Simulation summary

With DFT-PBEsol, we obtain for NbTaAg₂O₆ [R3, no. 146] ((0001) biaxial strain, ε = -1%) a lattice constant a of 5.420 Å, a lattice constant c of 13.99 Å, a density of 8.195 g/cm³, a mean distance to the nearest neighbour of 2.019 Å, a shortest distance from Ta to its first shell of neighbours of 1.946 Å and a longest distance from Ta to its first shell of neighbours of 2.040 Å.
With DFT-PBE, we obtain for VMo₂Ta₃C₆ [Pm, no. 6] (-4.5% biaxial strain in (100), no Poisson relaxation) a density of states within about 0.4 eV of the Fermi level of 0.412 states/eV per atom, an energy relative to the unstrained cell of 119.1 meV/atom and a mean in-plane stress, positive in tension of -43.05 GPa.
With PBE0, we obtain for LuLaF₆ [P2/m, no. 10] a calculated band gap of 9.9 eV.
Calculations on Ni₃La₇ [P6₃mc, no. 186] with DFT-PBEsol yield a volume of 27 Å³ per atom. When Ni3La7 (P63mc) is measured, the volume is 28.83 Å³/atom (diffraction).
With MS2, we obtain for a free-standing 2D crystal of SnSSe (remark: doubtful) an ionization potential of 6.3 eV.
Calculations on BiNaTe₂ [R3m, no. 160] with DFT-PBE yield a hole mass (harmonic mean over directions) of 0.292 m_e.
With DFT-r2SCAN, we obtain for Co₃Ru₃Sc₂C₂ [P4̄m2, no. 115] a calculated band gap of 0.0 eV.
With DFT-PBEsol, we obtain for BaCaGa4O8 [Imm2] (-1% biaxial strain in the (001) plane) a longest distance from Ga to its first shell of neighbours of 1.849 Å and a strain normal to the (001) plane of 0.787 %.
With DFT-PBEsol, we obtain for WHfO₄ [Pc, no. 7] (at 7.5 GPa) a density of states within about 0.4 eV of the Fermi level of 0.315 states/eV per atom.
With DFT-PBEsol, we obtain for Ru₄GeSn [P6̄m2, no. 187] (in the Pt₄GeSn lattice) a net magnetic moment of 0.2 μB per atom.
Calculations on TiTlCsCl₆ [P3m1, no. 156] with PET-MAD-S 1.6 (machine-learned potential) yield a volume of 29 Å³ per atom.
With LAK, we obtain for Pb2CGe [R3m] a density of states within about 0.2 eV of the Fermi level of 0.240 states/eV per atom and a mean Fermi velocity of 5.658 10⁵ m/s.
Calculations on Ga₃AlCu₄O₈ [P3̄m1, no. 164] ((0001) biaxial strain, ε = +2.4%) with DFT-PBE yield a volume of 12 Å³ per atom.
With DFT-PBE, we obtain for Be₂CaGe₂ [P4/nmm, no. 129] a formation energy of -0.3 eV per atom.
With DFT-PBEsol, we obtain for Mn₂CaP₂ [P3̄m1, no. 164] a volume of 16 Å³ per atom.
With rVV10, we obtain for SnGeTe₂ [Pmc2₁, no. 26] a volume of 32 Å³ per atom.
With rVV10, we obtain for Fe₂TeSe [P4mm, no. 99] (remark: not the ground state) a density of 6.431 g/cm³, a mean distance to the nearest neighbour of 2.372 Å, a lattice constant a of 3.748 Å, a lattice constant c of 5.850 Å and a mean distance from the Te site to its 4 nearest neighbours of 2.507 Å.
With PET-MAD-S 1.6 (machine-learned potential), we obtain for Re₄S₅Se₃ [P3m1, no. 156] (remark: doubtful: it includes the strain energy of another functional's geometry) a formation energy of -0.2 eV per atom.
Calculations on PbPtAs2 [R3m] (at 4 GPa) with DFT-r2SCAN yield a density of states within about 0.2 eV of the Fermi level of 0.430 states/eV per atom and a mean Fermi velocity of 6.356 10⁵ m/s.
With DFT-PBEsol, we obtain for PdCs₂C₂ [P3̄m1, no. 164] a lowest optical phonon at the zone centre (negative if imaginary) of 26.11 cm⁻¹, a mean electronic relative permittivity of 5.462 and a long-wavelength refractive index (mean over directions) of 2.337.
Calculations on vacancy-ordered double perovskite PtRb₂Br₆ [Fm3̄m, no. 225] (in the Rb₂SeBr₆ lattice) with HSE06@PBE yield a calculated band gap of 2.3 eV.
Calculations on Cd3ZnS4 [Pm] with DFT-r2SCAN yield a hole mass (harmonic mean over directions) of 0.463 m_e.
With DFT-r2SCAN, we obtain for Al₄P₃Sb [Cm, no. 8] (remark: without LO-TO splitting) a highest zone-center phonon frequency of 436 cm⁻¹.
With DFT-HSE06, we obtain for ZnMnTe₂ [P4̄m2, no. 115] a calculated band gap of 2.5 eV. As measured, ZnMnTe2 (alloy, F-43m) has an optical gap of 2.0 eV (UV-vis-NIR absorption edge).
With r2SCAN+rVV10, we obtain for tetragonal Ta₅Si₃ a calculated band gap of 0.0 eV. In the lab, Ta5Si3 (I4/mcm) shows a band gap of 0 eV (metallic, no gap).
Calculations on In₂TeSe [R3m, no. 160] (at 8 GPa) with LDA (VWN) yield a calculated smallest direct gap of 0.422 eV.
With MACE-MPA-0 (machine-learned potential), we obtain for Zr₃Si₃N₈ [R3, no. 146] a bulk modulus of 128 GPa.
Calculations on Mg2CdIn2SiO8 [Cm] (-1.6% biaxial strain in the (001) plane) with DFT-r2SCAN yield an energy relative to the unstrained cell of 4.690 meV/atom and a mean in-plane stress, positive in tension of -3.781 GPa.
Calculations on As₂TaOsO₈ [I4̄, no. 82] with SevenNet-0 (machine-learned potential) yield a formation energy of -1.3 eV per atom.
Calculations on PtCoSi₂ [P2₁, no. 4] ((010) biaxial strain, ε = +0.75%) with DFT-PBE yield a density of states within about 0.2 eV of the Fermi level of 0.405 states/eV per atom, an energy relative to the unstrained cell of 0.640 meV/atom and a mean in-plane stress, positive in tension of 1.086 GPa.
Calculations on ZnPbTe₂ [R3̄m, no. 166] with PET-OMAD-S (machine-learned potential) (remark: without LO-TO splitting) yield a highest zone-center phonon frequency of 119 cm⁻¹.
Calculations on NiCoGeSi [P2₁, no. 4] ((010) biaxial strain, ε = +1.5%) with RPBE yield a density of states within about 0.2 eV of the Fermi level of 0.458 states/eV per atom.